Simulation summary

At the DFT-HSE06 level, Ti$_{3}$NiAgAl (space group I4/mmm, No. 139) shows a theoretical band gap of 0.0 eV.
According to r2SCAN+D3(BJ)+SOC, Ba$_{4}$La$_{3}$YTe$_{8}$ (space group R$\bar{3}$m, No. 166) has a density of states within about 0.4 eV of the Fermi level of 0.528 states/eV per atom.
According to DFT-HSE06, P incorporated on the O sublattice (site 4 of 8) in ordered Hf$_{0.75}$Ti$_{0.25}$O$_{2}$ (space group Pm, No. 6) (on 1 of 32 sublattice sites) (remark: doubtful: two programs disagree under PBEsol) has a substitution energy of 7.1 eV.
According to DFT-PBEsol, Cu incorporated on the Pd sublattice in antiperovskite Co$_{3}$PdN (on 1 of 8 sublattice sites) has a substitution energy of 0.1 eV.
According to DFT (LDA), SrTl2As2 (space group C2/m) has a density of states within about 0.4 eV of the Fermi level of 0.137 states/eV per atom.
At the PET-OMat-S (machine-learned potential) level, a neutral missing Fe atom (site 3 of 6) in VFe$_{14}$Ir (space group Cmmm, No. 65) (32-atom supercell, elemental reference states) shows a formation energy of 1.7 eV.
At the DFT-PBEsol level, the (10$\bar{1}$0) surface plane of LiTl$_{2}$TiCl$_{6}$ (space group P$\bar{3}$m1, No. 164) (5.9 Å thick film) shows a magnetic moment of 0.1 μB/atom.
At the DFT-HSE06 level, c-Hf$_{3}$N$_{4}$ shows a theoretical widest gap near the Fermi level of 1.955 eV and a theoretical gap between filled and empty levels of 1.955 eV. As measured, it has a band gap of 1.8 eV (at an unstated temperature, by x-ray absorption and emission).